Calculated properties

Calculations on B1 yttrium monoarsenide with PBEsol, at 300 K with vibrations yield a vibrationally corrected PBEsol equilibrium volume at 300 K of 23.97 Å³/atom. Measurements on it find a volume of 24.21 Å³/atom (diffraction).
With PBEsol, at 300 K with vibrations, we obtain for TiTc2Al in Fm-3m, cubic a vibrationally corrected PBEsol equilibrium volume at 300 K of 14.27 Å³/atom.
Calculations on Y2Cu in Pnma, orthorhombic with PBEsol, at 300 K with vibrations yield a vibrationally corrected PBEsol equilibrium volume at 300 K of 23.95 Å³/atom.
With PBEsol, at 300 K with vibrations, we obtain for Ac4Rh3 in I-43d a vibrationally corrected PBEsol equilibrium volume at 300 K of 27.81 Å³/atom.
With PBEsol, at 300 K with vibrations, we obtain for Hf3Al2 in P42/mnm, tetragonal a vibrationally corrected PBEsol equilibrium volume at 300 K of 19.37 Å³/atom.
With PBEsol, at 300 K with vibrations, we obtain for MgPd6BBi in F-43m, cubic a vibrationally corrected PBEsol equilibrium volume at 300 K of 15.35 Å³/atom.
Calculations on BaTaNbO6 in P3, trigonal with PBEsol, at 300 K with vibrations yield a vibrationally corrected PBEsol equilibrium volume at 300 K of 15.47 Å³/atom.
Calculations on La(CN2)F in Cmcm, orthorhombic with PBEsol, at 300 K with vibrations yield a vibrationally corrected PBEsol equilibrium volume at 300 K of 13.15 Å³/atom.
With PBEsol, at 300 K with vibrations, we obtain for ScNb4GaSi3 in P-1, triclinic a vibrationally corrected PBEsol equilibrium volume at 300 K of 16.31 Å³/atom.
Calculations on CaCu2Si2 in I4/mmm, tetragonal with PBEsol, at 300 K with vibrations yield a vibrationally corrected PBEsol equilibrium volume at 300 K of 15.98 Å³/atom. Experiment gives it a volume of 16.32 Å³/atom (diffraction).
Calculations on Ir3Sn7 in Im-3m, cubic with PBEsol, at 300 K with vibrations yield a vibrationally corrected PBEsol equilibrium volume at 300 K of 20.86 Å³/atom. In experiments on Ir3Sn7 (Im-3m), the volume is 20.45 Å³/atom (diffraction).
With PBEsol, at 300 K with vibrations, we obtain for Ni3Si7P10 in Pmm2, orthorhombic a vibrationally corrected PBEsol equilibrium volume at 300 K of 17.24 Å³/atom.
Calculations on PrGaSb2 in C2221, orthorhombic with PBEsol, at 300 K with vibrations yield a vibrationally corrected PBEsol equilibrium volume at 300 K of 26.52 Å³/atom.
Calculations on TbNi2Sn in Fm-3m, cubic with PBEsol, at 300 K with vibrations yield a vibrationally corrected PBEsol equilibrium volume at 300 K of 16.66 Å³/atom.
Calculations on YZn2Al6P8 in P3m1, trigonal with PBEsol, at 300 K with vibrations yield a vibrationally corrected PBEsol equilibrium volume at 300 K of 19.85 Å³/atom.
With PBEsol, at 300 K with vibrations, we obtain for La3Th5P8 in R-3m, rhombohedral a vibrationally corrected PBEsol equilibrium volume at 300 K of 25.38 Å³/atom.
With PBEsol, at 300 K with vibrations, we obtain for LaCu6P2 in P4/mmm, tetragonal a vibrationally corrected PBEsol equilibrium volume at 300 K of 14.36 Å³/atom.
With PBEsol, at 300 K with vibrations, we obtain for Sc2Ni2Sn in P4/mbm, tetragonal a vibrationally corrected PBEsol equilibrium volume at 300 K of 16.65 Å³/atom. As measured, Sc2Ni2Sn (P4/mbm) has a volume of 17.00 Å³/atom (diffraction).
With PBEsol, at 300 K with vibrations, we obtain for Tm4RuHg2Tl in P4/mmm, tetragonal a vibrationally corrected PBEsol equilibrium volume at 300 K of 22.65 Å³/atom.
With PBEsol, at 300 K with vibrations, we obtain for DyPaN2 in R-3m, rhombohedral a vibrationally corrected PBEsol equilibrium volume at 300 K of 14.61 Å³/atom.
With PBEsol, at 300 K with vibrations, we obtain for Hf2Zr3Ir3H in P63/mcm, hexagonal a vibrationally corrected PBEsol equilibrium volume at 300 K of 16.92 Å³/atom.
Calculations on LaNi2P2 in I4/mmm with PBEsol, at 300 K with vibrations yield a vibrationally corrected PBEsol equilibrium volume at 300 K of 15.15 Å³/atom. When it is measured, the volume is 15.47 Å³/atom (diffraction).
Calculations on Ti4C3N in Pm-3m, cubic with PBEsol, at 300 K with vibrations yield a vibrationally corrected PBEsol equilibrium volume at 300 K of 9.83 Å³/atom.
With PBEsol, at 300 K with vibrations, we obtain for YRu2Si2 in I4/mmm a vibrationally corrected PBEsol equilibrium volume at 300 K of 16.39 Å³/atom.
With PBEsol, at 300 K with vibrations, we obtain for NdAlSi in I41md, tetragonal a vibrationally corrected PBEsol equilibrium volume at 300 K of 21.32 Å³/atom.
With PBEsol, at 300 K with vibrations, we obtain for Na3Y(BO3)2 in P212121 a vibrationally corrected PBEsol equilibrium volume at 300 K of 12.44 Å³/atom. As measured, Na3Y(BO3)2 (P21/c) has a volume of 12.17 Å³/atom (diffraction).
Calculations on SrPd5P3 in Cmcm, orthorhombic with PBEsol, at 300 K with vibrations yield a vibrationally corrected PBEsol equilibrium volume at 300 K of 16.81 Å³/atom.
Calculations on AlGe3Si6 in I-4m2 with PBEsol, at 300 K with vibrations yield a vibrationally corrected PBEsol equilibrium volume at 300 K of 21.31 Å³/atom.
Calculations on Zr3Nb2Si3B in P63/mcm with PBEsol, at 300 K with vibrations yield a vibrationally corrected PBEsol equilibrium volume at 300 K of 16.04 Å³/atom.
Calculations on Mg2Rh5ZnB2 in P4/mbm with PBEsol, at 300 K with vibrations yield a vibrationally corrected PBEsol equilibrium volume at 300 K of 12.64 Å³/atom.
With PBEsol, at 300 K with vibrations, we obtain for Li4MgP2 in R3m, rhombohedral a vibrationally corrected PBEsol equilibrium volume at 300 K of 15.34 Å³/atom.
With PBEsol, at 300 K with vibrations, we obtain for Y2AgAu2 in I4/mmm a vibrationally corrected PBEsol equilibrium volume at 300 K of 21.77 Å³/atom.